DFT results

Compound	Space group	System	expt.	Theory	Remark	Volume [Å³/atom]
KInO2	P6_3/mmc, #194	(11-20) plane strained biaxially by +2%	-	LDA	-	14.3
PbZnS2	Pmn21	-	-	LDA	doubtful: it relaxed to a cell whose proportions differ from the given one's by over 8%	22.7
B7AlN4P4	P3m1, #156	-	-	PBEsol	-	9.3
InGaSTe	P-3m1, #164	-	-	r2SCAN+D3(BJ)	-	28.1
ScHfSnN	P-3m1, #164	-	-	r2SCAN+SOC	-	16.7
RbCdIrIBr3Cl2	P1, #1	-	-	PET-MAD-S 1.6 (machine-learned potential)	-	33.8
InAsO4	Cmmm, #65	-	-	MACE-MPA-0 (machine-learned potential)	-	11.5
InSeF	C2/m, #12	-	-	r2SCAN+D3(BJ)	-	21.3
AlZrTa	Cmme, #67	-	-	r2SCAN	-	19.0
VGe2	I4/mmm	-	-	MACE-MPA-0 (machine-learned potential)	-	14.9
CaB2ZrO6	R-3c, #167	-	-	r2SCAN	-	11.5
Ga5SbAs4	I-4m2, #119	-	-	PBEsol	-	23.8
Pd3In	Pm-3m, #221	+1.6% uniaxial deformation along [110]	-	mBEEF	-	15.9
AlAs	P4_2/mnm, #136	-	AlAs (F-43m): volume 22.67 Å³/atom (diffraction)	GFN1-xTB (tight binding)	-	22.9
LaAuSn	P63mc	-2% biaxial strain in the (0001) plane	-	r2SCAN	-	26.2
FeCoNi3	Cm, #8	-	-	PBEsol	-	10.5
Te4AsP3Cl4	P3m1, #156	-	-	PBEsol+D3	doubtful: it relaxed to a cell whose proportions differ from the given one's by over 8%	24.5
GaAlSSe2	Cc, #9	(001) plane strained biaxially by -4.5%	-	PET-MAD-S 1.6 (machine-learned potential)	-	22.4
HfNbZnIn	P4mm, #99	-	-	PET-OMAD-S (machine-learned potential)	-	18.1
La4Pt2Cu3Ag3	Fmm2, #42	-	-	r2SCAN+rVV10	-	22.4
Ta2VMo	Fm-3m	-	-	AM05	-	15.8
K4BeP2	R-3m	-	volume 32.36 Å³/atom (diffraction)	r2SCAN+D3(BJ)-ATM	-	31.5
Au	-	-	volume 16.96 Å³/atom (diffraction)	LDA	-	16.9
Ca2Sb2O7	C2/m, #12	-	Ca2Sb2O7 (Fd-3m): volume 12.27 Å³/atom (diffraction)	PBEsol	-	16.1